DFT-PBEsol run on Mg3HgSe4 in Pmn21, Au substituting for Hg, 1 in 4 finished: calculated widest DOS gap near the Fermi level EF = 1.204 eV, calculated energy gap between occupied and unoccupied states = 0.000 eV
DSH run on tetragonal barium molybdate finished: calculated widest DOS gap near the Fermi level EF = 7.578 eV, calculated energy gap between occupied and unoccupied states = 7.578 eV; vs measured: optical gap 4.43 eV (at an unstated temperature, by optical absorption, on a single crystal)
hybrid DFT (HSE06) run on Mg2ZrTiO6 in P4mm finished: calculated widest DOS gap near the Fermi level EF = 4.656 eV, calculated energy gap between occupied and unoccupied states = 4.656 eV
DD-r²SCANH run on Cd3 Pb1 S4 in Pm, neutral O interstitial (O_i), 32 atoms/cell finished: calculated widest DOS gap near the Fermi level EF = 1.250 eV, calculated energy gap between occupied and unoccupied states = 0.511 eV